Computed values

| Formula | Symmetry | Method | Result | measured |
|---|---|---|---|---|
| Cs2HgSn | P3_121, #152 | DFT-HSE06 | computed least direct gap 1.13 eV | - |
| KCaBiI6 | P312, #149 | DFT-HSE06 | computed least direct gap 3.61 eV | - |
| NaHf2VF11 | C2/m, #12 | r²SCAN+U | computed least direct gap 2.94 eV | - |
| BiSbS2Cl2 | Pmc21 | DFT-HSE06 | computed least direct gap 2.11 eV | - |
| YCuSe2 | P3m1, #156 | DFT-HSE06 | computed least direct gap 2.54 eV; density 5.49 g/cm³; energy above competing phases 8 meV/atom | YCuSe2 (trigonal, P-3): density = 5.57 g/cm³ (X-ray) |
| Li5Au4O8F | C2/m, #12 | DFT-r2SCAN | computed least direct gap 2.12 eV | - |
| gold monoiodide | P4_2/ncm, #138 | DFT-HSE06 | computed least direct gap 2.72 eV | - |
| BaPa2O6 | P63/mcm | r²SCANh | computed least direct gap 4.82 eV; density 6.82 g/cm³; energy above competing phases 99 meV/atom | - |
| LiAlSiS4 | Pc, #7 | DFT-HSE06 | computed least direct gap 4.66 eV | - |
| Be3H4ClF | P1 | DFT-HSE06 | computed least direct gap 6.88 eV; density 1.33 g/cm³; energy above competing phases 42 meV/atom | - |
| rubidium copper trichloride | Pbcn, #60 | r²SCAN+rVV10 | computed least direct gap 1.00 eV | - |
| CuInTe2 | I-42d | DFT-r2SCAN | computed least direct gap 0.43 eV | band gap = 0.96 eV |
| CuFe3O6 | R32, #155 | DFT-r2SCAN | computed least direct gap 0.42 eV | - |
| Be3HCl5 | Cc | DFT-HSE06 | computed least direct gap 7.67 eV | - |
| Be2(H2PO2)3(OH) | C2, #5 | DFT-PBE | computed least direct gap 5.22 eV | - |
| Rb2LaNb2O7Cl | P4/mmm, #123 | DFT-HSE06 | computed least direct gap 2.97 eV | - |
| Rb2NaLaP2 | Ibam, #72 | DFT-HSE06 | computed least direct gap 1.85 eV | - |
| HgTeI | P2_1/c, #14 | DFT-HSE06 | computed least direct gap 1.01 eV | - |
| Li2Ga2Te3 | C2/m, #12 | DFT-HSE06 | computed least direct gap 1.88 eV | - |
| Cs2KTlF6 | Fm-3m, #225 | DFT-HSE06 | computed least direct gap 6.06 eV; density 4.87 g/cm³; energy above competing phases -20 meV/atom | - |
| Na5InO4 | P-42m | DFT-r2SCAN | computed least direct gap 2.10 eV | - |
| BePO3F | P2_1, #4 | r²SCAN+rVV10 | computed least direct gap 7.44 eV | - |
| Tl2HgSiTe4 | I-42m, #121 | r²SCAN+rVV10 | computed least direct gap 0.86 eV | - |
| BaFe2O2Se2 | C2/m, #12 | DFT-HSE06 | computed least direct gap 2.65 eV | - |
| RbAu2NbTe4 | P2, #3 | DFT-HSE06 | computed least direct gap 1.67 eV; density 5.98 g/cm³; energy above competing phases 1 meV/atom | - |
| Sb6O13 | Cm, #8 | DFT-PBE | computed least direct gap 1.61 eV | - |
| TlSbO2 | C2/c, #15 | DFT-HSE06 | computed least direct gap 2.91 eV | - |
| scheelite SrWO4 | I41/a | DFT-HSE06 | computed least direct gap 6.18 eV; density 6.26 g/cm³; energy above competing phases -134 meV/atom | density = 6.35 g/cm³ (scheelite, calculated from X-ray cell) |
| YF5 | Cmmm, #65 | DFT-PBE | computed least direct gap 2.93 eV | - |
| CaAlAsS | P3m1, #156 | DFT-HSE06 | computed least direct gap 2.89 eV | - |
| PbBi2F8 | C2/m, #12 | DFT-HSE06 | computed least direct gap 5.86 eV | - |
| LaHBr2 | P6_3/mmc, #194 | DFT-HSE06 | computed least direct gap 4.89 eV | - |